Computed values

BLYP run on AuCu3Al2 in I41/amd, (001) surface, 23.0 Å film (remark: doubtful: it includes the strain energy of another functional's geometry) finished: surface energy = 1.15 J/m²
DFT (r2SCAN) run on In3Al2AsSb4 in C2, neutral Al vacancy, 30-atom cell, from the pure elements finished: formation energy = 3.09 eV
PBEsol+DMFT run on L21 TaCo2Al, In_Ta center, substitution level 1/8 finished: largest lasting moment of a d shell in the paramagnet = 0.510 μB, largest instantaneous moment of a d shell = 1.462 μB
optPBE-vdW run on orthorhombic Mo2Co3Si4(100) slab in Imm2, orthorhombic, slab thickness = 7.7 Å finished: work function = 4.80 eV
DFT (r2SCAN) run on cubic Mn2CoGe in F-43m, cubic finished: lattice constant a = 5.947 Å; vs lab value: a = 5.8 Å (polycrystal, powder XRD)
DFT (LDA) run on tetragonal Mg3Sc4Al(110) slab in P4/mmm, tetragonal, slab thickness = 9.9 Å (remark: doubtful: it includes the strain energy of another functional's geometry) finished: surface energy = 1.38 J/m²
r²SCAN+rVV10 run on orthorhombic Ti6MoCo5(010) slab in Cmmm, orthorhombic, slab thickness = 6.3 Å finished: work function = 4.40 eV
DFT (r2SCAN) run on monoclinic CdZn4Se4Te in Cm, monoclinic finished: lattice constant a = 7.123 Å, lattice constant b = 4.112 Å, lattice constant c = 17.21 Å
DFT-PBEsol run on tetragonal SrAu2P(100) slab in I-4m2, tetragonal, slab thickness = 6.5 Å finished: surface energy = 0.85 J/m²
DFT (r2SCAN) run on monoclinic HfPt4Ni3 in C2/m, monoclinic, Fe_Ni center (next to 4 Ni and 8 Pt), substitution level 1/12 finished: lattice constant a = 5.521 Å, lattice constant b = 5.524 Å, lattice constant c = 7.950 Å, mean distance from the doped site to its 12 nearest neighbours = 2.689 Å, change in volume per atom = 0.399 %
DFT-PBEsol run on tetragonal Zr2WSi2 in P4/mbm, tetragonal, neutral Va_Si center, calculated in a cell of 30 atoms finished: density of states within about 0.4 eV of the Fermi level = 0.461 states/eV per atom
N12 run on hexagonal PdPtGe in P63mc, hexagonal, neutral Pt_i center, calculated in a cell of 36 atoms finished: density of states within about 0.4 eV of the Fermi level = 0.357 states/eV per atom